Calculated properties

1. VF4 in P21/c: r²SCAN+D3(BJ) volume per atom 12.1 Å3/atom; vs experiment: volume 12.83 Å³/atom (diffraction)
2. antimonselite (antimony(III) selenide), two-dimensional crystal, 2L: optB88-vdW orientationally averaged effective hole mass (harmonic average) 1.075 m_e
3. GaIn2P3 (100) surface in Imm2, t_film = 8.0 Å: PW91 calculated energy gap 1.27 eV
4. Ga2PN in P-4m2: PBE+D3(BJ) (remark: doubtful: it includes the strain energy of another functional's geometry) ΔH_mix relative to GaP (F-43m) and GaN (F-43m) 221.6 meV per atom
5. boron nitride in P-6m2, two-dimensional crystal, 1L nanosheet: r²SCAN ionization energy 6.05 eV
6. α-tungsten: PBE density of states within about 0.4 eV of the Fermi energy 0.478 states/eV per atom, shear modulus (VRH average) 148.5 GPa, VRH Young's modulus 383.2 GPa, second-order elastic constant C11 512.4 GPa, second-order elastic constant C12 200.1 GPa, second-order elastic constant C44 143.6 GPa; vs experiment: shear modulus 152 GPa (single crystal, same in all directions), Young's modulus 410 GPa (bcc), C11 517 GPa (single crystal, 298 K), C12 204.4 GPa (single crystal, 300 K), C44 151 GPa (bcc, single crystal, 298 K)
7. IrSbTe in Pca21, (100) surface, 9.6 Å film: PBEsol surface energy γ 1.17 J/m²
8. B2 nickel monoaluminide in Pm-3m: PBEsol density of states within about 0.2 eV of the Fermi energy 0.414 states/eV per atom, Fermi velocity averaged over the Fermi surface 7.338 10⁵ m/s
9. AlGaSb2 (11-20) surface in P3m1, t_film = 11.0 Å: PBE calculated lowest direct bandgap 1.010 eV
10. SiGe in R-3m, (10-10) surface, 5.7 Å film, hydrogen-capped: PBE centre-to-centre vertical distance between the film's highest and lowest atoms other than hydrogen 4.607 Å, d_min (non-H atoms only) 2.357 Å
11. Ba2CaNBi in P4/mmm: PBEsol highest zone-center phonon frequency of the computed cell 181.7 cm⁻¹
12. TiHfSiGe in Pmmm, Ge-site Ga, 12.5% Ga doping: PBEsol unit-cell edge length a 3.746 Å, lattice constant b 3.818 Å, lattice parameter c 4.552 Å, average distance from the impurity site to the 12 nearest atoms 2.817 Å, relative change in mean atomic volume -0.115 %